Calculated properties

We ran DFT (PBEsol) on triclinic NaMgBO₃ in P-1 and found that its formation energy per atom is -2.42 eV/atom.

When rhombohedral Cd₂Sc₃InO₈ in R-3m is calculated with r2SCAN meta-GGA (remark: without LO-TO splitting), the highest Γ-point phonon frequency is 628 1/cm.

When tetragonal Ti₄RhPd in P4/mmm (-2% (001) biaxial strain) is calculated with DFT (PBEsol), the atomic volume is 15.0 Å³/atom.

We ran PBEsol+D3(BJ) on triclinic C₄F₁₂P₂ in P-1 (remark: doubtful) and found that its harmonic mean of the directional hole effective masses is 3.117 m₀.

When monoclinic Li₅AlO₄ (pentalithium aluminate) in P2/m is calculated with DFT (PBEsol), the effective mass of electrons is 0.59 m₀.

When HfZrO4 in P-4m2 is calculated with Hartree-Fock, the calculated E_gap is 14.88 eV.

We ran HSE06 hybrid DFT on NaTiSe2 in I-4m2 (remark: doubtful) and found that its calculated E_gap is 1.38 eV.

When ZrNiSi in Pnma (on the lattice of ZrPtSi) is calculated with DFT-LDA, the mean density of states in a window of roughly ±0.4 eV centred on EF is 0.538 states/eV per atom.

We ran r2SCAN meta-GGA on cubic Hf3N4 in I-43d (remark: without LO-TO splitting) and found that its highest Γ-point phonon frequency is 703 1/cm.

We ran DFT (PBEsol) on wolframite-type scandium tantalate (uniaxial strain ε = +1% along [100]) and found that its frequency of the lowest Γ-point optical mode (negative values denote imaginary frequencies) is 112.2 1/cm, its average high-frequency dielectric constant is 5.110 and its n_avg (long-wavelength limit, mean over directions) is 2.261.

We ran r²SCAN+D3(BJ)-ATM+SOC on trigonal Ti₃HfAl₂C₂ in P3m1 and found that its mean density of states in a window of roughly ±0.2 eV centred on EF is 0.318 states/eV per atom.

When BaCaAu2Zn2 in C2/m is calculated with r2SCAN meta-GGA, the mean density of states in a window of roughly ±0.4 eV centred on EF is 0.567 states/eV per atom.

When monoclinic In₅GaAs₂Bi₄ in C2 is calculated with r2SCAN meta-GGA, the mean density of states in a window of roughly ±0.4 eV centred on EF is 0.069 states/eV per atom.

When monoclinic Sr₂InSbO₆ in C2/m is calculated with GW (G0W0@HSE06), the calculated minimum direct band gap is 4.367 eV. When Sr2InSbO6 (P21/c) is measured, the optical gap is 4.0 eV (roughly, leaving aside a weak absorption at lower energies, at room temperature, by diffuse reflectance, on a powder).

We ran r2SCAN meta-GGA on monoclinic GeZr₂O₆ in Cm and found that its ε(0) is 22.8.

When cubic Cs₂NaRhCl₆ in Fm-3m is calculated with DFT (PBEsol), the harmonic mean of the directional hole effective masses is 3.155 m₀, the modulus of rigidity (Hill average) is 12.94 GPa, the VRH-averaged elastic modulus E is 32.82 GPa, the elastic constant C11 is 43.75 GPa and the elastic constant C12 is 13.46 GPa.